We ran r²SCAN on chalcopyrite lithium gallium telluride and found that its V/N is 30.0 Å3/atom. We ran r²SCAN on orthorhombic Zr4Zn2O (Pbam, #55) and found that its V/N is 18.6 Å3/atom. We ran r²SCAN on rock salt barium monoxide (Fm-3m, #225) and found that its V/N is 21.3 Å3/atom. We ran r²SCAN on CaHfS3 (Pnma) and found that its V/N is 21.9 Å3/atom. We ran r²SCAN on ScTi4N5 (Immm) and found that its V/N is 9.8 Å3/atom. We ran HSE06 on In2SbP (I-42d) and found that its V/N is 30.0 Å3/atom. We ran r²SCAN on LiCa2 (P4/nmm) and found that its V/N is 35.9 Å3/atom. When monoclinic zirconium selenite (Zr(SeO3)2) (P21/c, #14) is calculated with r²SCAN, the V/N is 19.6 Å3/atom. We ran r²SCAN on L12 Fe3Ga and found that its V/N is 12.1 Å3/atom. In the lab, it shows a volume of 12.67 Å³/atom (diffraction). We ran HSE06 on tetragonal TlAuS2 (P4/mbm, #127) and found that its V/N is 25.9 Å3/atom. We ran r²SCANh on orthorhombic AgSbTe (Pnma, #62) and found that its V/N is 33.3 Å3/atom. When tetragonal V2Se (P4/nmm, #129) is calculated with r²SCAN+rVV10, the V/N is 15.9 Å3/atom.